DFT results

rutile nickel fluoride, -1.6% (001) biaxial strain
functional: GGA-PBE
net spin moment: 0.00 μB/atom

In9Pb (C2), with the lattice vectors of PbSn9
functional: GGA-PBEsol
mean NN distance: 3.071 angstrom
avg. NN distance at the In site (6 neighbors): 3.147 angstrom

cubic KBH4 (F-43m), +2% uniaxial strain along [110], other dimensions held
functional: GGA-PBE
reciprocal of the direction-averaged inverse hole effective mass: 1.686 m₀
E_strained − E_unstrained: 0.149 meV/atom
longitudinal stress in uniaxial tension (+) or compression (−): 0.471 GPa

ordered Sn0.5Ge0.5Sb2Se4 (Cm)
functional: GGA-PBEsol
calculated E_gap: 0.00 eV

PbLi2Sb2O7 (I4/mmm)
functional: MACE-MPA-0 (machine-learned potential)
cell volume per atom: 12.4 A^3/atom

In4AuAg3N4I4 (C2), under uniaxial strain of +1.2% in the [010] direction
functional: GGA-PBE
E_strained − E_unstrained: 0.462 meV/atom
longitudinal stress in uniaxial tension (+) or compression (−): 0.529 GPa

Cd3ICl5, sheet
functional: RPBE
calculated E_gap: 3.58 eV

SnC7 (P-43m)
functional: r²SCAN
GH: 205.7 GPa
aggregate Young's modulus Y (VRH): 495.2 GPa
c11: 530.9 GPa
c12: 152.4 GPa
c44: 217.4 GPa

Ni6FeMn (P4/mmm)
functional: GGA-PBE
net spin moment: 1.26 μB/atom

Sc3BN4 (Pm), under 9 GPa pressure
functional: RPBE
me*: 0.89 m₀

Nb6CN2 (P-3m1)
functional: MACE-MPA-0 (machine-learned potential)
frequency of the lowest Γ-point optical mode (negative values denote imaginary frequencies): 39.04 cm^-1

Pb3S2Se (I4/mmm), +1.6% (001) biaxial strain
functional: HSE06@PBE
calculated E_gap: 0.86 eV

gamma-HMnO2 (P21/c)
functional: r²SCAN
reciprocal of the direction-averaged inverse hole effective mass: 2.843 m₀
maximum local spin moment: 3.678 μ_B

chalcopyrite silver gallium selenide
functional: HSEsol
calculated minimum vertical band gap: 1.248 eV
experimental value: band gap = 1.8 eV (chalcopyrite, 298 K)

silver bismuthate (R-3)
functional: GGA-PBEsol
lattice parameter a: 5.703 angstrom
c-axis lattice parameter: 15.35 angstrom
ρ: 8.409 g/cm³
mean NN distance: 2.172 angstrom
distance from bismuth to the closest atom in its first coordination shell: 2.143 angstrom
distance from Bi to its farthest first-shell neighbor: 2.194 angstrom
experimental value: a = 5.641, c = 16.118 Å (ilmenite-type, 296 K, neutron powder diffraction), density = 8.18 g/cm³ (ilmenite-type, 296 K, from unit cell, neutron powder diffraction)

CoPt2NiGe4 (Pm), -0.8% uniaxial strain along [100]
functional: PET-OMat-S (machine-learned potential)
cell volume per atom: 15.2 A^3/atom

SnSi2CGe2 (P3m1), at 10 GPa
functional: r²SCAN
density of states within about 0.4 eV of the Fermi energy: 0.118 states/eV per atom

PdCo2Si6 (P-3m1)
functional: GGA-PBEsol
ΔEf: -0.49 eV atom⁻¹

titanium monosilicide (Cmmm), sheared by +1.12% between the [010] and [001] axes
functional: PET-OMAD-S (machine-learned potential)
frequency of the lowest Γ-point optical mode (negative values denote imaginary frequencies): 188.4 cm^-1

ordered Sn0.5Si0.5O2 (Cmmm), +1.5% (010) biaxial strain
functional: GGA-PBEsol
reciprocal of the direction-averaged inverse hole effective mass: 1.349 m₀

HfSi4C5 (I-4)
functional: GFN1-xTB (tight binding)
c33: 261.0 GPa
c44: 115.8 GPa

zirconium silicate (C222_1)
functional: SevenNet-0 (machine-learned potential)
ΔEf: -2.96 eV atom⁻¹
experimental value: ZrSiO4 (phase not stated): formation enthalpy = -2036 kJ/mol, or -3.517 eV/atom (298 K)

FeCuBaYO5 (P4mm), -1.5% (001) biaxial strain
functional: GGA-PBE
lattice parameter a: 3.836 angstrom
c-axis lattice parameter: 7.974 angstrom
ρ: 6.023 g/cm³
mean NN distance: 2.064 angstrom
distance from barium to the closest atom in its first coordination shell: 2.765 angstrom
distance from Ba to its farthest first-shell neighbor: 2.940 angstrom
experimental value: unstrained FeCuBaYO5 (P4mm): a = 3.871, c = 7.663 Å (powder XRD)

CuSbSe2 (R3m)
functional: GGA-PBE
lattice parameter a: 4.184 angstrom
c-axis lattice parameter: 21.31 angstrom
ρ: 5.294 g/cm³
mean NN distance: 2.538 angstrom
distance from copper to the closest atom in its first coordination shell: 2.433 angstrom
distance from Cu to its farthest first-shell neighbor: 2.526 angstrom

silicon disulfide (Ibam), under 8 GPa pressure
functional: PBE+D3(BJ)
lattice parameter a: 5.137 angstrom
cell length b: 8.017 angstrom
c-axis lattice parameter: 5.359 angstrom
ρ: 2.775 g/cm³
mean NN distance: 2.115 angstrom
experimental value: SiS2 (orthorhombic, Ibam) at ambient pressure: density = 2.02 g/cm³

ordered Sn0.25Ge0.75S (Cmmm)
functional: GGA-PBEsol
cell volume per atom: 20.9 A^3/atom

CrRbTe2O8 (P321)
functional: PBE+U
maximum local spin moment: 2.900 μ_B

AlScSb2 (P3m1)
functional: PET-OMat-S (machine-learned potential)
incompressibility: 42 GPa

ordered CdAl0.5In1.5O4 (R-3m), ε_biax = +3.6% in the (0001) plane, all other strains zero
functional: GGA-PBE
mean NN distance: 2.125 angstrom
distance from oxygen to the closest atom in its first coordination shell: 2.039 angstrom
distance from O to its farthest first-shell neighbor: 2.333 angstrom

NiCrTe2 (P-3m1), under uniaxial strain of +3% in the [11-20] direction
functional: GGA-PBEsol
density of states within about 0.2 eV of the Fermi energy: 0.682 states/eV per atom
⟨vF⟩: 3.842 10⁵ m/s
spin polarization near EF: 30.24 %
maximum local spin moment: 2.842 μ_B
E_strained − E_unstrained: 4.282 meV/atom
longitudinal stress in uniaxial tension (+) or compression (−): 2.370 GPa

α-calcium fluoride
functional: SCAN
cell volume per atom: 13.3 A^3/atom
experimental value: volume = 13.59 Å³/atom (diffraction)

ordered AlP0.75As0.25 (R3m)
functional: GGA-PBEsol
reciprocal of the direction-averaged inverse hole effective mass: 0.334 m₀
GH: 44.13 GPa
aggregate Young's modulus Y (VRH): 112.5 GPa
c11: 150.7 GPa
c12: 53.88 GPa